Simulation summary

CsTaO2F2 [P-62m]
functional: DFT-HSE06
calculated band gap: 4.81 eV

LiCdF3 [R3c]
functional: DFT-HSE06
calculated band gap: 5.91 eV

Y2SiTe [R-3m]
functional: DFT-HSE06
calculated band gap: 0.00 eV

SrSbH [P4/nmm]
functional: r2SCAN+rVV10
calculated band gap: 0.00 eV

vacancy-ordered double perovskite rubidium hexabromopalladate [Fm-3m]
functional: DFT-HSE06
calculated band gap: 1.29 eV

KMoAsO6 [P312]
functional: DFT-HSE06
calculated band gap: 2.88 eV

NaBiSe2 [I4_1/amd]
functional: DFT-HSE06
calculated band gap: 0.91 eV

RbSnSiH [P3m1]
functional: DFT-HSE06
calculated band gap: 1.55 eV

γ-vanadium dihydride
functional: DFT-PBEsol
calculated band gap: 0.00 eV

Li3Cu2In5O10 [R-3m]
functional: DD-r2SCANH with spin-orbit coupling
calculated band gap: 2.64 eV

Hf2Nb5Pt [P4/mmm]
functional: DFT-r2SCAN
calculated band gap: 0.00 eV

rhombohedral GST124
functional: DFT-HSE06
calculated band gap: 0.57 eV

Mg2InTe2I3 [P3m1]
functional: DFT-HSE06
calculated band gap: 1.94 eV

Ca3ErGa2 [Pmc21]
functional: DFT-r2SCAN
remark: 4f levels left out
calculated band gap: 0.00 eV

YThC4 [P4/mmm]
functional: DFT-r2SCAN
calculated band gap: 0.00 eV

Mg2GaNbO6 [R3]
functional: DFT-HSE06
calculated band gap: 5.07 eV

Rb2Li2ZrTe4 [C2/m]
functional: DFT-HSE06
calculated band gap: 0.96 eV

ZrNbO2Cl4 [P-1]
functional: DFT-HSE06
calculated band gap: 2.64 eV

Bi7Ta3O18 [C2/m]
functional: DFT-HSE06
calculated band gap: 3.55 eV

TlScO2 [R-3m]
functional: DFT-HSE06
calculated band gap: 1.44 eV

Si12O23 [P1]
functional: an optimally tuned hybrid
calculated band gap: 8.38 eV

Pd3In [Pm-3m]
functional: DFT-r2SCAN
calculated band gap: 0.00 eV

calcite-type indium borate
functional: B3LYP
calculated band gap: 4.74 eV
measured: band gap 5.4 eV (powder)

LaBi2Te [Cmcm]
functional: r2SCAN+rVV10
calculated band gap: 0.00 eV